DFT results

GFN1-xTB (tight binding) gives NbPtSe4 in P2/m (under an applied pressure of 4 GPa) a V/N of 17.2 Å3/atom.
PBEsol predicts that BaSrCr2O6 in Fm-3m (biaxially strained by +1% in the (001) plane) has a total magnetic moment per atom of 0.00 μB/atom.
PET-MAD-S 1.6 (machine-learned potential) gives Ga4PAs2Sb in Pm (biaxially strained by -3.6% in the (001) plane) a V/N of 22.3 Å3/atom.
PET-OMat-S (machine-learned potential) predicts that ordered In0.5Al0.5N in P3m1 has a formation energy per atom of -0.59 eV atom⁻¹.
PET-OMat-S (machine-learned potential) predicts that SnSi3Ge4 in Pmm2 (-1.5% biaxial strain in the (001) plane) has a strain energy per atom of 3.842 meV atom⁻¹ and an average in-plane normal stress (+ tensile, − compressive) of -1.777 GPa.
MACE-MPA-0 (machine-learned potential) gives a two-dimensional crystal of Sn4S5Te2Se (ε_biax = +0.5% in plane) a strain energy per atom of 0.482 meV atom⁻¹ and a mean normal membrane stress (tension positive) of 0.360 N/m.
PET-MAD-S 1.6 (machine-learned potential) gives AuTe2I in Pmma a V/N of 31.8 Å3/atom. Experiment gives it a volume of 30.24 Å³/atom (diffraction).
MACE-MPA-0+D3(BJ) (machine-learned potential) gives Pb2HfTiO6 in P4/mmm (remark: without LO-TO splitting) a highest Γ-point phonon frequency of 739 cm⁻¹.
WC predicts that TiHfCN in P4/mmm (biaxially strained by +0.75% in the (001) plane) has a DOS within ~0.2 eV of EF of 0.288 states/eV per atom, a Fermi velocity averaged over the Fermi surface of 6.799 10⁵ m/s, a strain energy per atom of 2.314 meV atom⁻¹ and an average in-plane normal stress (+ tensile, − compressive) of 4.956 GPa.
PBEsol gives KLaNBr in R3m (biaxially strained by +0.8% in the (11-20) plane) a softest optical mode frequency at q = 0 (negative if unstable) of 68.21 cm⁻¹, a relative permittivity εr (electronic contribution, averaged over directions) of 4.901 and a long-wavelength refractive index n∞ averaged over polarisation directions of 2.214.
r2SCAN gives MoVB2 in I4_1md a DOS within ~0.2 eV of EF of 0.411 states/eV per atom.
SevenNet-0 (machine-learned potential) predicts that HfTiSiGeO8 in Imm2 (remark: without LO-TO splitting) has a highest Γ-point phonon frequency of 820 cm⁻¹.